First-principles data

## rock-salt GeSe [Fm-3m], at 6 GPa
GGA-PBEsol results
lattice parameter a: 5.418 angstrom
volumetric mass density: 6.332 g/cm^3
mean NN distance: 2.709 angstrom
shortest Se–neighbor distance in the first coordination shell: 2.709 angstrom
longest Se bond length in the first coordination shell: 2.709 angstrom
volume strain εV: -7.192 %
experiment: GeSe (high-temperature cubic B1, Fm-3m) at ambient pressure: a = 5.73 Å; GeSe (orthorhombic, Pnma) at ambient pressure: density = 5.6 g/cm³ (298 K)

## 1T-platinum diselenide [P-3m1, trigonal], under uniaxial strain of -1% in the [0001] direction
PBE+D3(BJ) results
lattice parameter a: 3.778 angstrom
unit-cell parameter c: 4.772 angstrom
volumetric mass density: 9.937 g/cm^3
mean NN distance: 2.526 angstrom
shortest Se–neighbor distance in the first coordination shell: 2.526 angstrom
longest Se bond length in the first coordination shell: 2.526 angstrom
experiment: unstrained PtSe2 (1T bulk, P-3m1): a = 3.727 Å; unstrained PtSe2 (P-3m1): density = 9.53 g/cm³

## Al3In5P7As [Cm, monoclinic], ε_biax = -1.5% in the (001) plane
GGA-PBEsol results
lattice parameter a: 7.998 angstrom
lattice parameter b: 8.010 angstrom
unit-cell parameter c: 12.34 angstrom
volumetric mass density: 4.204 g/cm^3
mean NN distance: 2.441 angstrom
shortest In–neighbor distance in the first coordination shell: 2.516 angstrom

## Ta2AsP [Imm2, orthorhombic]
GGA-PBE results
lattice parameter a: 3.381 angstrom
lattice parameter b: 3.421 angstrom
unit-cell parameter c: 11.60 angstrom
volumetric mass density: 11.58 g/cm^3
mean NN distance: 2.561 angstrom
shortest Ta–neighbor distance in the first coordination shell: 2.532 angstrom

## Sn2SSe [Pmn21, orthorhombic], pressurized to 1.5 GPa
rVV10 results
lattice parameter a: 4.130 angstrom
lattice parameter b: 11.49 angstrom
unit-cell parameter c: 4.422 angstrom
volumetric mass density: 5.517 g/cm^3
mean NN distance: 2.738 angstrom

## Co2NiSi6 [P-3m1]
GGA-PBEsol results
lattice parameter a: 3.773 angstrom
unit-cell parameter c: 9.192 angstrom
volumetric mass density: 5.056 g/cm^3
mean NN distance: 2.283 angstrom

## TaWMo6 [Pm], -0.5% biaxial strain in the (001) plane
GGA-PBEsol results
lattice parameter a: 2.719 angstrom
lattice parameter b: 4.436 angstrom
unit-cell parameter c: 10.37 angstrom
volumetric mass density: 12.54 g/cm^3
mean NN distance: 2.704 angstrom
shortest Ta–neighbor distance in the first coordination shell: 2.719 angstrom

## HfSiC2 [Cm, monoclinic]
GGA-PBEsol results
lattice parameter a: 21.54 angstrom
lattice parameter b: 3.286 angstrom
unit-cell parameter c: 5.966 angstrom
volumetric mass density: 7.535 g/cm^3
mean NN distance: 1.959 angstrom
interaxial angle β in the conventional cell: 105.6 deg

## MnCdS2 [Cm, monoclinic]
GGA-PBEsol results
lattice parameter a: 6.824 angstrom
lattice parameter b: 4.009 angstrom
unit-cell parameter c: 6.534 angstrom
volumetric mass density: 4.301 g/cm^3
mean NN distance: 2.392 angstrom
interaxial angle β in the conventional cell: 90.73 deg

## ReVS2Te2 [P-6m2, hexagonal], ε_biax = -1.5% in the (0001) plane
PBE+D3(BJ) results
lattice parameter a: 3.208 angstrom
unit-cell parameter c: 12.33 angstrom
volumetric mass density: 8.409 g/cm^3
mean NN distance: 2.526 angstrom
shortest Te–neighbor distance in the first coordination shell: 2.701 angstrom
longest Te bond length in the first coordination shell: 2.701 angstrom

## In2WO6 [P42/mnm]
GGA-PBE results
lattice parameter a: 4.877 angstrom
unit-cell parameter c: 9.648 angstrom
volumetric mass density: 7.373 g/cm^3
mean NN distance: 1.987 angstrom
shortest W–neighbor distance in the first coordination shell: 1.933 angstrom
longest W bond length in the first coordination shell: 1.949 angstrom

## MoWSe2Te2 [P3m1, trigonal], under uniaxial strain of +0.75% in the [11-20] direction
rev-vdW-DF2 results
lattice parameter a: 3.421 angstrom
unit-cell parameter c: 13.57 angstrom
volumetric mass density: 8.331 g/cm^3
mean NN distance: 2.612 angstrom
shortest W–neighbor distance in the first coordination shell: 2.560 angstrom
longest W bond length in the first coordination shell: 2.729 angstrom

## Ge2SbScTe5 [P3m1, trigonal], under uniaxial strain of -1% in the [1-100] direction
rev-vdW-DF2 results
lattice parameter a: 4.185 angstrom
unit-cell parameter c: 17.11 angstrom
volumetric mass density: 6.040 g/cm^3
mean NN distance: 2.919 angstrom
shortest Ge–neighbor distance in the first coordination shell: 2.892 angstrom
longest Ge bond length in the first coordination shell: 3.095 angstrom

## Zn2Fe9Sm [P63/mmc, hexagonal]
GGA-PBE results
lattice parameter a: 4.940 angstrom
unit-cell parameter c: 15.52 angstrom

## CsYO2 [P63/mmc], at 6 GPa
GGA-PBEsol results
lattice parameter a: 3.441 angstrom
unit-cell parameter c: 13.16 angstrom
volumetric mass density: 6.248 g/cm^3
mean NN distance: 2.444 angstrom
shortest Cs–neighbor distance in the first coordination shell: 2.947 angstrom
longest Cs bond length in the first coordination shell: 2.947 angstrom

## WNbS4, freestanding sheet, uniaxial strain of +2% in the sheet plane, transverse to the shortest primitive vector
GGA-PBEsol results
lattice parameter a: 3.215 angstrom
lattice parameter b: 5.723 angstrom
mean NN distance: 2.417 angstrom
z_max − z_min of the atomic positions: 3.112 angstrom
shortest Nb–neighbor distance in the first coordination shell: 2.438 angstrom
longest Nb bond length in the first coordination shell: 2.480 angstrom

## AlGaPAs [P3m1, trigonal], ε_biax = -1% in the (0001) plane
GGA-PBEsol results
lattice parameter a: 3.886 angstrom
unit-cell parameter c: 12.96 angstrom
volumetric mass density: 3.970 g/cm^3
mean NN distance: 2.384 angstrom
shortest Ga–neighbor distance in the first coordination shell: 2.363 angstrom
longest Ga bond length in the first coordination shell: 2.447 angstrom

## Ta3SnS6 [P63/mcm], -2% biaxial strain in the (11-20) plane
GGA-PBEsol results
lattice parameter a: 5.655 angstrom
unit-cell parameter c: 14.20 angstrom
volumetric mass density: 7.109 g/cm^3
mean NN distance: 2.477 angstrom
shortest S–neighbor distance in the first coordination shell: 2.441 angstrom
longest S bond length in the first coordination shell: 2.484 angstrom

## NiAg3 [P4/mmm], -0.5% uniaxial strain along [110]
GGA-PBEsol results
lattice parameter a: 2.810 angstrom
unit-cell parameter c: 7.594 angstrom
volumetric mass density: 10.59 g/cm^3
mean NN distance: 2.674 angstrom
shortest Ni–neighbor distance in the first coordination shell: 2.628 angstrom
longest Ni bond length in the first coordination shell: 2.810 angstrom

## Cd6S3Se2Te [Cm], +0.5% uniaxial strain along [100]
LDA results
lattice parameter a: 15.69 angstrom
lattice parameter b: 4.214 angstrom
unit-cell parameter c: 10.01 angstrom
volumetric mass density: 5.503 g/cm^3
mean NN distance: 2.543 angstrom
shortest Cd–neighbor distance in the first coordination shell: 2.489 angstrom

## Ag2InTaO5 [P4mm], at 15 GPa
r²SCAN results
lattice parameter a: 3.919 angstrom
unit-cell parameter c: 7.518 angstrom
volumetric mass density: 8.506 g/cm^3
mean NN distance: 2.054 angstrom
shortest Ag–neighbor distance in the first coordination shell: 2.413 angstrom
longest Ag bond length in the first coordination shell: 2.607 angstrom

## lanthanum tantalate [P-4m2, tetragonal], pressurized to 3 GPa
GGA-PBEsol results
lattice parameter a: 3.589 angstrom
unit-cell parameter c: 5.636 angstrom
volumetric mass density: 8.783 g/cm^3
mean NN distance: 2.156 angstrom
average La-site bond length (4 nearest neighbors): 2.281 angstrom

## Zn5Er [P6/mmm, hexagonal]
GGA-PBE results
lattice parameter a: 5.344 angstrom
unit-cell parameter c: 4.236 angstrom
volumetric mass density: 7.833 g/cm^3
mean NN distance: 2.698 angstrom
experiment: a = 5.388, c = 4.185 Å (diffraction)

## monoclinic InGaO3 [C2/m], +3% biaxial strain in the (010) plane
GGA-PBEsol results
lattice parameter a: 13.39 angstrom
lattice parameter b: 3.174 angstrom
unit-cell parameter c: 6.200 angstrom
volumetric mass density: 5.988 g/cm^3
mean NN distance: 1.923 angstrom
shortest Ga–neighbor distance in the first coordination shell: 1.855 angstrom